AcRhO3 [Pnma] / DFT-r2SCAN / energy given off on taking up O2: 1.81 eV per molecule / mass that the first step takes up as O2: 2.9 %
CuMg2InTe4 [I-42m], light: 638, lifetime: 1, gap: HSE06, bands: semilocal / HSE06, with r2SCAN's spin-orbit correction / calculated band gap in the cell: 1.58 eV
ZnBeSe2 [Pna21] / DFT-r2SCAN / volume: 20 Å³/atom
beta-V2O(PO4) [I41/amd] / r2SCAN+U / largest atomic moment: 1.92 μB / magnetisation: 0.65 T / size of the spin polarisation at Fermi level: 100 % / lead of parallel spins over the best other order: 12.6 meV per magnetic atom; vs expt.: V2O(PO4) (C2/c): ordered moment 1.4 μB (single crystal, for V, 4 K, single-crystal neutron diffraction); VP0.5O2.5 (alloy, C2/c): saturation moment per atom 0.0675 μB (2 K, magnetisation)